Computed values

[PET-OMat-S (machine-learned potential)] IrCo (space group Pm-3m) (remark: not the ground state; without LO-TO splitting): top optical phonon = 206 cm-1
[TM] CuGa3As2Se2 (space group P-4m2) (remark: doubtful: the gap is so narrow that the bands may be inverted): mean electron mass = 0.04 m_e
[optB88-vdW] Ni2CuSn (space group Fm-3m): density of states within about 0.2 eV of the Fermi level = 0.571 states/eV per atom, mean Fermi velocity = 5.953 10⁵ m/s
[DFT (LDA)] Hf3SSe3Te2 (space group Cm), -2.25% uniaxial strain along [010]: density of states within about 0.2 eV of the Fermi level = 0.141 states/eV per atom
[GLLB-SC] C4H5N3Te (space group P-1) (remark: doubtful): mean electron mass = 2.16 m_e
[DFT (LDA)] Zr4P3O (space group Cmmm), sheared by +1.2% between the [001] and [010] axes: density of states within about 0.2 eV of the Fermi level = 0.499 states/eV per atom, energy relative to the unstrained cell = 0.370 meV/atom, shear stress = 0.636 GPa
[DFT (PBEsol)] B1 InP: volume = 20 Å³/atom; vs lab value: InP (F-43m): volume 25.27 Å³/atom (diffraction)
[DFT (r2SCAN)] MgSn4S5 (space group I4/m) (remark: doubtful): hole mass (harmonic mean over directions) = 0.441 m_e